Calculated properties

When Sc2TeSe in P-6m2 is calculated with PET-OMat-S (machine-learned potential), the volume is 23.2 A^3/atom.
When LiScSi2O6 in C2/c is calculated with r2SCAN, the volume is 11.0 A^3/atom. In experiments on it, the volume is 11.01 Å³/atom (diffraction).
We ran SevenNet-l3i5 (machine-learned potential) on Na₂LiCoH₆ in Fm3̄m and found that its volume is 8.8 A^3/atom.
When AuCoS₂ in P2/c is calculated with MACE-MPA-0 (machine-learned potential), the volume is 16.9 A^3/atom.
When zinc molybdate in C2/c is calculated with MACE-MPA-0 (machine-learned potential), the volume is 12.2 A^3/atom. In the lab, ZnMoO4 (P-1) shows a volume of 14.27 Å³/atom (diffraction).
We ran MACE-MPA-0 (machine-learned potential) on Ti₂Ta₃NbMo₁₀ in Pmmm and found that its volume is 16.4 A^3/atom.
We ran PBEsol on FeIrB in Fdd2 and found that its volume is 11.2 A^3/atom.
We ran r2SCAN+D3(BJ) on Cu₃Al₂InSe₆ in C2 and found that its volume is 21.9 A^3/atom.